Task: estimate the GGA-PBEsol result for an Al₂NiRu(110) slab (space group P4/mmm) (8.4 Å thick layer).
Answer: computed VBM–CBM gap 0.00 eV

Task: estimate the GGA-PBEsol result for NaK₃Se₂O₆ (space group P3̄).
Answer: computed VBM–CBM gap 4.28 eV

Task: estimate the HSE06@PBE result for a freestanding sheet of ordered InSe₀.₅S₀.₅ (space group P6₃mc) (2L).
Answer: computed VBM–CBM gap 1.86 eV

Task: estimate the HSE06@PBE result for ferroelectric TaLiO₃ (space group R3c).
Answer: computed VBM–CBM gap 5.66 eV
Experimentally, it has a band gap of 4.7 eV.

Q: What does GW (G0W0 from PBEsol) give for ZrSi₂GeO₈ (space group P2/m)?
A: The computed VBM–CBM gap is 3.46 eV.

Task: estimate the GGA-PBE result for MnMgK₂F₆ (space group C2/m).
Answer: computed VBM–CBM gap 2.46 eV

Q: What does HSE06@PBE give for a freestanding sheet of 1T-GeI₂ (3L)?
A: The computed VBM–CBM gap is 2.68 eV.
When bulk GeI2 (P-3m1) is measured, the band gap is 2.59 eV (optical measurement).

Q: What does HSEsol give for the (100) surface of ZrO2 (space group P42/nmc) (7.2 Å film)?
A: The computed VBM–CBM gap is 5.05 eV.
As measured, bulk ZrO2 (tetragonal, P42/nmc) has a band gap of 5.8 eV.

Q: What does GGA-PBEsol give for a Li₂NaH₃(101̄0) slab (space group P3̄m1) (5.3 Å thick layer)?
A: The computed VBM–CBM gap is 2.50 eV.

Task: estimate the GGA-PBEsol result for low quartz (SiO₂).
Answer: computed VBM–CBM gap 5.57 eV
Measurements on it find a band gap of 9.0 eV (quartz, approximate).

Task: estimate the GGA-PBE result for a TiSiC₂(112̄0) slab (space group P3m1) (4.9 Å thick layer).
Answer: computed VBM–CBM gap 0.41 eV

Q: What does GGA-PBE give for nantokite (CuCl) (remark: doubtful: the cells may differ in a second way, such as a distortion that only some of them made, so their differences needn't come from the stated change)?
A: The computed VBM–CBM gap is 0.52 eV.
As measured, it has a band gap of 3.4 eV (direct).

Task: estimate the r²SCAN result for the (100) surface of FePd2Ni4 (space group C2/m) (8.5 Å film).
Answer: computed VBM–CBM gap 0.00 eV

Task: estimate the PBE0 result for SnGeSi2O8 (space group C2).
Answer: computed VBM–CBM gap 5.55 eV

Task: estimate the HSE result for a Si₂GeN₄(010) slab (space group P2₁/m) (7.5 Å thick layer).
Answer: computed VBM–CBM gap 2.06 eV

Task: estimate the GGA-PBEsol result for B3 AlP.
Answer: computed VBM–CBM gap 1.45 eV
In experiments on it, the band gap is 2.45 eV (300 K, indirect).